Simulation summary

[LDA] GaAl2N3 (I4/mmm): calculated smallest direct gap = 3.330 eV; vs observed: GaAl2N3 (alloy, P63mc): band gap 4.87 eV (film, optical transmittance and reflectance)
[PET-OMAD-S (machine-learned potential)] AlB2-type TiB2 (P6/mmm), at 5 GPa: bulk modulus = 263 GPa; vs observed: TiB2 (hexagonal, P6/mmm) at ambient pressure: bulk modulus 240 GPa (from single-crystal elastic constants)